[r²SCAN] PdCoNi₆ [R3̄m], pressure: 20 GPa: magnetic moment per atom = 0.74 μ_B/atom
[r²SCAN+D3(BJ)-ATM] Na4CuPdF8 [P-1]: magnetic moment per atom = 0.07 μ_B/atom
[PBE+D3(BJ)] WMo₂ReSe₈ [P6̄m2]: magnetic moment per atom = 0.00 μ_B/atom
[GGA-PBE] NiW₃ [Fm3̄m], in the unit cell of TaW₃: magnetic moment per atom = 0.00 μ_B/atom
[GGA-PBE] YVO₃ [P6₃/mmc]: magnetic moment per atom = 0.37 μ_B/atom
[vdW-DF-cx] 1T-chromium diselenide, -1.5% biaxial strain parallel to (0001): magnetic moment per atom = 0.73 μ_B/atom
[PBE+U] Li₂CdV₂O₇ [I4/mmm]: magnetic moment per atom = 0.00 μ_B/atom
[GGA-PBE] CeRuPO [P4/nmm], at 15 GPa (remark: doubtful: the run may have ended in a false, metastable or unconverged electronic or spin state): magnetic moment per atom = 0.00 μ_B/atom; vs experimental value: CeRuPO (tetragonal ZrCuSiAs type, P4/nmm) at ambient pressure: saturation moment per atom = 0.3 μB (single crystal, in a saturating field, in the basal plane, magnetization)
[DFT-LDA] bcc elemental iron [Im3̄m], initial structure: Fmmm: magnetic moment per atom = 2.20 μ_B/atom; vs experimental value: saturation moment per atom = 2.2 μB (bcc)
[SCAN] ZrMn₂ [Fd3̄m]: magnetic moment per atom = 1.03 μ_B/atom
[optB86b-vdW] W3ReSe8 [P-6m2], +1.6% uniaxial strain along [11-20]: magnetic moment per atom = 0.03 μ_B/atom
[r²SCAN] Co7Ni [Pmm2], +1.5% biaxial strain in the (001) plane, other dimensions held: magnetic moment per atom = 1.64 μ_B/atom